When Bi6FeTi4O18 (space group Fmm2, no. 42) is calculated with r2SCAN+U, the cell volume per atom is 13.3 Å³ per atom.

In the lab, C12H10Cl2N2O6 (P-1) shows a volume of 9.96 Å³/atom (90 K, diffraction). When C12H10Cl2N2O6 (space group P-1) is calculated with r2SCAN+rVV10, the cell volume per atom is 9.6 Å³ per atom.